Task: estimate the QSGW result for monoclinic GaCl3 (No. 14).
Answer: least direct gap by QSGW 8.15 eV

Q: What does QSGW give for orthorhombic PbSn3O8 (No. 65)?
A: The least direct gap by QSGW is 3.64 eV.

Task: estimate the QSGW result for MgO.
Answer: least direct gap by QSGW 9.73 eV
In the lab, MgO (Fm-3m) shows a band gap of 7.8 eV.

Q: What does QSGW give for trigonal CaGeSCl (No. 164)?
A: The least direct gap by QSGW is 1.26 eV.

Q: What does QSGW give for trigonal KAgGeF6 (No. 149)?
A: The least direct gap by QSGW is 9.38 eV.

Q: What does QSGW give for orthorhombic SrNiO2 (No. 62)?
A: The least direct gap by QSGW is 4.88 eV.